Simulation summary

KLa2NbO6 (C2/m), +1.5% biaxial strain in the (010) plane
functional: r²SCAN+D3(BJ)
volume: 16.0 Å³ per atom

MgYPd2 (P4/mmm)
functional: r²SCAN+rVV10
volume: 18.5 Å³ per atom

LaAlO3 (Imma)
functional: BEEF-vdW
volume: 11.2 Å³ per atom
measured: LaAlO3 (Pm-3m): volume 11.11 Å³/atom (diffraction)

molybdenum tantalum vanadium carbide (MoTa2VC2) (Pm)
functional: PET-OMAD-S (machine-learned potential)
volume: 12.5 Å³ per atom

ZrTaGa intermetallic (Imma)
functional: r²SCAN+SOC
volume: 18.8 Å³ per atom

barium ruthenium zinc oxide (Ba2RuZnO6) (Fm-3m), +2% uniaxial strain along [111]
functional: PBEsol
remark: not the ground state
volume: 13.0 Å³ per atom

Ge2 S3 Se1 Sn2 (Cm)
functional: N12
volume: 23.3 Å³ per atom

CoAl (P213)
functional: r2SCAN
volume: 11.8 Å³ per atom

Ag2 Al2 S1 Se3 (C2)
functional: optPBE-vdW
volume: 24.5 Å³ per atom

Fr2TlGaCl6 (Fm-3m)
functional: PBEsol+SOC
volume: 30.8 Å³ per atom

HfHgCu4 intermetallic (F-43m)
functional: r2SCAN
volume: 14.1 Å³ per atom

I1 K2 O6 Y1 (Fm-3m)
functional: SCAN+rVV10
volume: 13.8 Å³ per atom

TiCo3Ga4 intermetallic (P4/mmm)
functional: PBEsol
volume: 12.4 Å³ per atom

BaSr3Te4 (P4/mmm)
functional: r2SCAN
volume: 39.4 Å³ per atom

tantalum nickel silicide (TaNiSi) (F-43m), at 10 GPa
functional: AM05
volume: 14.1 Å³ per atom

Cd2Hg2STe3 (Pmm2)
functional: PET-OMAD-S (machine-learned potential)
volume: 31.9 Å³ per atom

MgZrRh intermetallic (P4/nmm)
functional: r2SCAN
volume: 18.2 Å³ per atom

indium gallium aluminum arsenide (InGaAlAs3) (P3m1)
functional: PBEsol
volume: 24.5 Å³ per atom

cesium sodium zinc fluoride (Cs2NaZnF6) (Fm-3m)
functional: r2SCAN
volume: 16.5 Å³ per atom

Br3 I1 Nb2 O2 (P1)
functional: rVV10
volume: 24.3 Å³ per atom

rhodium boride (RhB2) (Pmmn)
functional: rSCAN
volume: 9.2 Å³ per atom

MoN (P63/mmc), +2.4% biaxial strain in the (10-10) plane
functional: PBEsol
volume: 10.1 Å³ per atom
measured: unstrained MoN (P63mc): volume 10.01 Å³/atom (diffraction)

Mg2Sc2Ni (I4/mmm), -2% biaxial strain in the (001) plane
functional: LDA
volume: 18.8 Å³ per atom

YAuIn intermetallic (P-62m)
functional: PET-MAD-S 1.6 (machine-learned potential)
volume: 22.8 Å³ per atom
measured: volume 22.24 Å³/atom (diffraction)

Ag2 Ge1 S2 Se2 Zn1 (C2)
functional: LDA
volume: 21.8 Å³ per atom

platinum nickel silicide (PtNi3Si2) (P4mm)
functional: LDA
volume: 11.7 Å³ per atom

C1 Cu1 Nb2 S2 (P3m1)
functional: PET-OMat-S (machine-learned potential)
volume: 14.9 Å³ per atom

wolframite-type MgMoO4
functional: SCAN+rVV10
volume: 10.7 Å³ per atom
measured: MgMoO4 (C2/m): volume 13.23 Å³/atom (293 K, diffraction)

MgTa2Ti intermetallic (P4/mmm)
functional: MACE-MPA-0 (machine-learned potential)
volume: 18.2 Å³ per atom

hafnium lead oxide (HfPbO4) (I41md)
functional: SCAN+rVV10
volume: 13.1 Å³ per atom

BaCaAs2 (P-6m2)
functional: LDA
volume: 29.4 Å³ per atom

W3Mo2C5 (P-6m2)
functional: vdW-DF2
volume: 11.1 Å³ per atom